{"compound": "Ga3Ag4MgSr2", "space_group": "P-4m2", "system": "neutral vacancy on the Ga sublattice (VGa) (4-fold site), 30-atom cell, from the pure elements", "method": "PET-OMat-S (machine-learned potential)", "E_f [eV]": 1.12}
{"compound": "GaMg3", "space_group": "R-3m", "system": "neutral vacancy on the Ga sublattice (VGa) (site 2 of 2), 32-atom cell, Mg-rich", "method": "PET-MAD-S 1.6 (machine-learned potential)", "E_f [eV]": 1.09}
{"compound": "Sn2AgCu3S4Se2", "space_group": "P1", "method": "PBE0", "remark": "doubtful: the step to a band edge, which was taken from another method's bands, may not hold here", "calculated band gap [eV]": 1.20}
{"compound": "ordered PtS1.5Se0.5", "system": "substitutional Te on the S site (TeS) (site 1 of 3) in a sheet, 16.7% Te", "method": "GLLB-SC", "calculated largest energy gap near the Fermi level [eV]": 1.882, "calculated HOMO-LUMO gap [eV]": 1.882}
{"compound": "CoSb2O3Br2", "system": "sheet", "method": "DFT (r2SCAN)", "calculated largest energy gap near the Fermi level [eV]": 1.843, "calculated HOMO-LUMO gap [eV]": 1.843}
{"compound": "ReTa3Se8", "space_group": "Imm2", "system": "neutral Re-on-Ta antisite defect (ReTa) (site 2 of 2), 24-atom cell, from the pure elements", "method": "rev-vdW-DF2", "remark": "doubtful: it includes the strain energy of another functional's geometry", "E_f [eV]": 0.95}
{"compound": "Sn2ZrSe6", "space_group": "P-31m", "system": "2D sheet, 1 layer", "method": "DFT (LDA)", "remark": "doubtful: it includes the strain energy of another functional's geometry", "E_f [eV atom⁻¹]": -0.54}
{"compound": "SrTa4O11", "space_group": "P6322", "system": "Au substituting for Ta (site 1 of 2), 1 in 8", "method": "DFT-PBEsol", "calculated largest energy gap near the Fermi level [eV]": 1.620, "calculated HOMO-LUMO gap [eV]": 1.620}
{"compound": "PtPd4Mn", "space_group": "C2/m", "method": "PBEsol+DMFT", "remark": "not the ground state", "calculated band gap [eV]": 0.00}
{"compound": "Nb7C3N4", "space_group": "P-6m2", "method": "PET-OMat-S (machine-learned potential)", "E_f [eV atom⁻¹]": -0.78}
{"compound": "A15 NiV3", "method": "HSE12s", "calculated band gap [eV]": 0.00, "expt.": "band gap = 0 eV (A15, a metal, no gap)"}
{"compound": "Ru2YGe2(1 0 0)", "space_group": "I4/mmm", "system": "6.3 Å film", "method": "hybrid DFT (HSE06)", "vacuum work function [eV]": 4.37}
{"compound": "Ti3Ag3S8", "space_group": "R-3m", "system": "neutral Ag vacancy (6-fold site), 28-atom cell, from the pure elements", "method": "MACE-MPA-0 (machine-learned potential)", "E_f [eV]": 0.53}
{"compound": "CuZrSi2(1 0 0)", "space_group": "P4/nmm", "system": "7.4 Å film", "method": "rev-vdW-DF2", "remark": "doubtful: it includes the strain energy of another functional's geometry", "surface energy [J m-2]": 2.15}
{"compound": "NiPtCo4Fe6", "space_group": "Amm2", "system": "substitutional Ir on the Co site (IrCo) (next to 5 Co, 8 Fe and 1 Ni), 1 in 12", "method": "DFT (r2SCAN)", "D(E) averaged from about 0.4 eV below to about 0.4 eV above E_F [states/eV per atom]": 0.634, "spin polarisation in the vicinity of the Fermi level [%]": -59.51, "maximum local spin moment [Bohr magnetons]": 3.019}
{"compound": "Ti3InN", "space_group": "R-3m", "system": "Ag substituting for Ti, 1 in 21", "method": "MACE-MPA-0+D3(BJ) (machine-learned potential)", "energy of substitution [eV]": 2.33}
{"compound": "SnTi3H", "space_group": "Pm-3m", "method": "BEEF-vdW", "D(E) averaged from about 0.4 eV below to about 0.4 eV above E_F [states/eV per atom]": 1.062}
{"compound": "AlGa2In3Sb6", "space_group": "P2", "system": "neutral vacancy on the In sublattice (VIn) (site 1 of 2), 24-atom cell", "method": "hybrid DFT (HSE06)", "calculated largest energy gap near the Fermi level [eV]": 0.317, "calculated HOMO-LUMO gap [eV]": 0.000}
{"compound": "Ir2Ni4GaSi", "space_group": "P-4m2", "system": "Sn substituting for Si, 1 in 4", "method": "v2-sregTM", "D(E) averaged from about 0.4 eV below to about 0.4 eV above E_F [states/eV per atom]": 0.852, "spin polarisation in the vicinity of the Fermi level [%]": -37.38, "total magnetic moment per cell [Bohr magnetons]": 8.774, "maximum local spin moment [Bohr magnetons]": 0.661}
{"compound": "WLuSr2O6", "space_group": "C2/m", "system": "neutral vacancy on the Sr sublattice (VSr), 30-atom cell, from the pure elements", "method": "DFT (r2SCAN)", "E_f [eV]": 2.15}
{"compound": "MoLu2O6(1 0 1)", "space_group": "I-42m", "system": "15.4 Å film", "method": "DFT (r2SCAN)", "E_vac − E_VBM [eV]": 6.69}
{"compound": "ZnTa2N4", "space_group": "Fd-3m", "system": "neutral N vacancy, 28-atom cell", "method": "DFT (r2SCAN)", "average nearest-neighbor outward relaxation at the defect site [Å]": 0.025, "max. displacement of host atoms [Å]": 0.217}
{"compound": "Cu3PdLa2As4", "space_group": "P-4m2", "system": "neutral Cu-on-La antisite defect (CuLa), 30-atom cell, from the pure elements", "method": "hybrid DFT (HSE06)", "remark": "doubtful: it includes the strain energy of another functional's geometry", "E_f [eV]": 5.05}
{"compound": "TaLaNaKO5", "space_group": "P4/nmm", "method": "hybrid DFT (HSE06)", "calculated largest energy gap near the Fermi level [eV]": 5.173, "calculated HOMO-LUMO gap [eV]": 5.173}
{"compound": "SnIn2Zr5", "space_group": "I4/mcm", "system": "substitutional Pb on the In site (PbIn), 1 in 8", "method": "DFT (r2SCAN)", "energy of substitution [eV]": -0.13}
{"compound": "Ga7InP6Sb2", "space_group": "Pm", "system": "substitutional Sn on the Sb site (SnSb) (next to 3 Ga and 1 In), 1 in 4", "method": "MACE-MPA-0+D3(BJ) (machine-learned potential)", "energy of substitution [eV]": 0.50}
{"compound": "Zr2Hf2P3O", "space_group": "Cmmm", "method": "DFT (r2SCAN)", "cell volume per atom [Å^3/atom]": 16.6}
{"compound": "Mo3Ta2S5Se5", "space_group": "P1", "system": "substitutional Cr on the Mo site (CrMo) (next to 4 S and 2 Se), 1 in 6", "method": "rVV10", "D(E) averaged from about 0.4 eV below to about 0.4 eV above E_F [states/eV per atom]": 0.446}
{"compound": "In4ZrSc5(1 0 1)", "space_group": "P4/mmm", "system": "9.7 Å film", "method": "DFT (r2SCAN)", "mean nearest-neighbour distance [Å]": 3.041, "film thickness measured between the outermost atomic centers [Å]": 9.197, "shortest interatomic contact [Å]": 2.979}
{"compound": "Nb4InC2Se", "space_group": "P-6m2", "system": "N substituting for C, 25% N", "method": "DFT (r2SCAN)", "D(E) averaged from about 0.4 eV below to about 0.4 eV above E_F [states/eV per atom]": 0.458}
{"compound": "åkermanite (dicalcium magnesium disilicate)", "method": "DD-PBE0", "calculated largest energy gap near the Fermi level [eV]": 8.125, "calculated HOMO-LUMO gap [eV]": 8.125, "expt.": "optical gap = 7.0 eV (roughly, between 10 K and room temperature, from the excitation spectra of Eu²⁺)"}
{"compound": "Cu2CdSnTe4", "space_group": "I-42m", "system": "Ir substituting for Cd, 1 in 4", "method": "r2SCAN+D3(BJ)", "energy of substitution [eV]": 2.20}